Simulation summary

When PtFe$_{2}$Cr in P4/mmm, no. 123 is calculated with r2SCAN meta-GGA, the interband ε2 (3 eV) is 20 and the interband ε2 (5 eV) is 6.7. We ran r2SCAN meta-GGA on MoHf$_{3}$ in Immm, no. 71 and found that its states at Fermi level with spin-orbit coupling is 0.86 per eV per atom. When Ca3Pd9AuB2 in P-3m1 is calculated with r2SCAN meta-GGA, the mean Bader basin volume (Ca) is 13.7 Å³, the mean Bader basin volume (Pd) is 20.6 Å³, the mean Bader basin volume (Au) is 25.2 Å³ and the mean Bader basin volume (B) is 6.2 Å³. We ran r2SCAN meta-GGA on Y2CoNiC in P4/mmm and found that its colour CIELAB (L*) is 74, its colour CIELAB (a*) is 0.00, its colour CIELAB (b*) is 2 and its colour CIELAB (C*) is 2. We ran r2SCAN meta-GGA on CsPbCO$_{3}$F in P$\bar{6}$m2, no. 187 and found that its field gradient Vzz (Cs) is -7.90 ×10²¹ V/m², its field gradient's asymmetry (Cs) is 0.00, its quadrupole coupling size (Cs) is 0.655 MHz, its highest NQR line (Cs) is 0.140 MHz, its field gradient Vzz (Pb) is 5.31 ×10²¹ V/m² and its field gradient's asymmetry (Pb) is 0.00. We ran r²SCAN+U on MnMg$_{2}$BiO$_{6}$ in Cmcm, no. 63 and found that its largest spin moment within a sphere is 1.49 μB. We ran r²SCAN+rVV10 on C16H16N2 in P21/c and found that its mean Bader basin volume (C) is 10.8 Å³, its mean Bader basin volume (H) is 6.7 Å³ and its mean Bader basin volume (N) is 14.6 Å³. We ran r2SCAN meta-GGA on Ag$_{3}$SbS$_{4}$ in Pmn2$_{1}$, no. 31 and found that its shear modulus is 11.8 GPa, its Young's modulus is 32.8 GPa, its Poisson ratio is 0.39, its density is 4.92 g/cm³, its hydrostatic bulk modulus is 50.5 GPa and its universal anisotropy index is 0.32. When Al$_{4}$Pt$_{2}$Hf$_{3}$ in C2/m, no. 12 is calculated with r2SCAN meta-GGA, the interband ε2 (3 eV) is 13 and the interband ε2 (5 eV) is 11. We ran r2SCAN meta-GGA on TaIr2Cu in I4/mmm and found that its volume is 14.4 Å³ per atom. We ran r2SCAN meta-GGA on NpLi$_{3}$Sb$_{2}$Se$_{6}$ in C2/m, no. 12 and found that its sizes of spin moments (with spin-orbit coupling, Np) is 3.58 μB. When TlFeP$_{2}$O$_{8}$ in I$\bar{4}$m2, no. 119 is calculated with r²SCAN+U shifted to the HSE06 gap, the refractive index at 589 nm (across c) is 1.98 and the refractive index at 589 nm (along c) is 2.11. When Al$_{4}$Mo$_{2}$Er in I4/mmm, no. 139 is calculated with r2SCAN meta-GGA, the reflectance (450 nm) is 46 %, the reflectance (550 nm) is 47 %, the reflectance (633 nm) is 53 % and the reflectance (650 nm) is 53 %. We ran HSE06 hybrid DFT on In3SnSe6 in P21/m and found that its theoretical band gap with spin-orbit coupling is 0.00 eV. When La$_{2}$BaO$_{4}$ in Cmcm, no. 63 is calculated with r2SCAN meta-GGA, the mean electron effective mass is 0.76 electron masses. When NbGaSr$_{2}$O$_{6}$ in Fm$\bar{3}$m, no. 225 is calculated with r2SCAN meta-GGA, the theoretical band gap is 3.81 eV. In the lab, NbGaSr2O6 (I4/m) shows a band gap of 3.8 eV (powder, diffuse reflectance). We ran r²SCAN+U on Cr$_{4}$FeMgO$_{8}$ in Cm, no. 8 and found that its net magnetic moment is 0.14 μB per atom. When Be$_{3}$MgRbF$_{9}$ in P$\bar{6}$c2, no. 188 is calculated with HSE06 hybrid DFT, the theoretical band gap is 9.57 eV. When Pt$_{4}$Pd$_{2}$Y$_{2}$P in I4/mmm, no. 139 is calculated with r2SCAN meta-GGA, the mean Bader charge (Y) is 1.88 e, the mean Bader charge (Pd) is -0.39 e, the mean Bader charge (Pt) is -0.81 e and the mean Bader charge (P) is 0.28 e. When CdAl$_{3}$B$_{4}$O$_{12}$ in R32, no. 155 is calculated with HSE06 hybrid DFT, the theoretical gap of one spin is 6.42 eV. When BaMg2 in Fd-3m is calculated with r2SCAN meta-GGA, the unscreened plasma energy of free electrons is 3.44 eV, the lowest plasmon is 8.80 eV, the plasmonic quality −ε1/ε2 at 633 nm is 1.2, the sunlight absorbed by an opaque piece is 32 %, the daylight through a 10 nm film is 46 % and the mean interband ε2 from 800 to 2500 nm is 40. We ran r²SCAN+rVV10 on PtTl$_{2}$As$_{2}$S$_{6}$ in P$\bar{3}$, no. 147 and found that its field gradient Vzz (Tl) is -6.06 ×10²¹ V/m², its field gradient's asymmetry (Tl) is 0.00, its field gradient Vzz (As) is -18.1 ×10²¹ V/m², its field gradient's asymmetry (As) is 0.00, its quadrupole coupling size (As) is 136 MHz and its highest NQR line (As) is 68.2 MHz. When AgGaSe$_{2}$O$_{6}$ in Pnma, no. 62 is calculated with r2SCAN meta-GGA, the distance to the next valence band is 0.00 eV. We ran r2SCAN meta-GGA on PtMgLiGe in F$\bar{4}$3m, no. 216 and found that its wavelength (dip in reflectance) is 560 nm and its reflectance (dip in reflectance) is 12 %.